Calculated properties

monoclinic Na2RuO3 (space group C2/m, no. 12)
functional: PBEsol
cell volume per atom: 11 Å3/atom
experimental value: Na2RuO3 (C2/c): volume = 11.30 Å³/atom (diffraction)

monoclinic SnPtTe4 (space group P2/m, no. 10), -1.2% strain applied along the [010] axis
functional: PBEsol
density of states N(E) averaged over approximately EF ± 0.2 eV: 0.381 states/eV per atom
strain energy per atom: 0.969 meV per atom
uniaxial stress (+ tensile, − compressive): -0.889 GPa

cubic Al3BN4 (space group P-43m, no. 215), (001)-plane biaxial strain: +3.6%, cell clamped out of plane
functional: GW (G0W0 from PBEsol)
calculated VBM–CBM gap: 4.4 eV

wurtzite AlN, (0001)-plane biaxial strain: +2%, cell clamped out of plane
functional: PBEsol
remark: without LO-TO splitting
ω_max(Γ): 689 cm-1
experimental value: AlN (F-43m): highest zone-centre phonon = 646 cm⁻¹ (film, infrared spectroscopic ellipsometry)

orthorhombic VNF (space group Cmmm, no. 65)
functional: r2SCAN
remark: not the ground state
total magnetic moment per atom: 0.3 Bohr magnetons per atom

trigonal Si2CGe (space group P3m1, no. 156), under biaxial strain of +0.8% in the (11-20) plane
functional: PBE
unit-cell parameter a: 3.495 angstrom
cell length c: 11.90 angstrom
crystal density: 3.741 g/cm3
average distance from each atom to its closest neighbor: 2.072 angstrom
minimum first-shell distance around C: 1.908 angstrom
d_max from C to its first coordination shell: 2.103 angstrom

monoclinic LaZr3Si4 (space group Pm, no. 6), under biaxial strain of -0.75% in the (001) plane
functional: PBEsol
density of states N(E) averaged over approximately EF ± 0.2 eV: 0.444 states/eV per atom

tetragonal YGa2AlN4 (space group P-42m, no. 111)
functional: PBEsol
directional harmonic mean hole mass ⟨1/mh*⟩⁻¹: 1.211 mₑ

LiFeZr2O6 (space group Amm2)
functional: PET-OMat-S (machine-learned potential)
remark: not the ground state
cell volume per atom: 14 Å3/atom

α-Ga2O3, under biaxial strain of +0.5% in the (0001) plane
functional: HSE06@PBE
calculated minimum direct band gap: 4.035 eV
experimental value: unstrained Ga2O3 (α (corundum), R-3c): smallest direct gap = 5.3 eV

trigonal In4AlGaAs4Sb2 (space group P3m1, no. 156)
functional: HSEsol
calculated VBM–CBM gap: 0.4 eV

PbGe3 (space group P-4m2), on the lattice of SnGe3
functional: PBE
average distance from each atom to its closest neighbor: 2.554 angstrom
average of the 4 shortest interatomic distances from the Pb site: 2.689 angstrom

AuSb4 (space group C2/c)
functional: r2SCAN
density of states N(E) averaged over approximately EF ± 0.2 eV: 0.463 states/eV per atom

Ti5Mo2C3N4 (space group Imm2)
functional: vdW-DF-cx
calculated VBM–CBM gap: 0.0 eV

WC-type NbN (space group P-6m2), +2% biaxial strain in the (0001) plane
functional: optB88-vdW
wavenumber of the lowest-lying optical phonon at the Brillouin zone centre (negative if imaginary): 483.9 cm-1

Sn3GeO8 (space group Pmmm)
functional: revTPSS
remark: doubtful: it includes the strain energy of another functional's geometry
configurational energy (Immm ordering taken as zero): 17.33 meV per atom

Zr6AlSiC4 (space group P-6m2)
functional: PET-OMat-S (machine-learned potential)
cell volume per atom: 16 Å3/atom

monoclinic Cd2HfSnO6 (space group C2/m, no. 12)
functional: r2SCAN
E_f: -2.2 eV/atom

rhombohedral Bi8Te9 (space group R-3m, no. 166)
functional: rVV10
cell volume per atom: 36 Å3/atom
experimental value: volume = 34.02 Å³/atom (diffraction)

rhombohedral Ga7Te10 (space group R32, no. 155), +2.4% strain applied along the [1-100] axis
functional: r2SCAN
cell length c: 17.97 angstrom
crystal density: 5.211 g/cm3
average distance from each atom to its closest neighbor: 2.609 angstrom
minimum first-shell distance around Te: 2.560 angstrom
d_max from Te to its first coordination shell: 2.705 angstrom
mean transverse normal strain: -0.395 %
experimental value: unstrained Ga7Te10 (R32): a = 14.323, c = 17.855 Å (diffraction)

tetragonal FePt3 (space group P4/mmm, no. 123), +1.6% strain applied along the [001] axis
functional: SevenNet-0 (machine-learned potential)
strain energy per atom: 1.203 meV per atom
uniaxial stress (+ tensile, − compressive): 1.724 GPa

hexagonal Ni3Pd (space group P-6m2, no. 187)
functional: PBE
cell volume per atom: 12 Å3/atom

SrBiSe2F, 2D sheet
functional: LDA
directional harmonic mean hole mass ⟨1/mh*⟩⁻¹: 0.094 mₑ

GeSe, 2D sheet
functional: PBEsol
calculated minimum direct band gap: 0.894 eV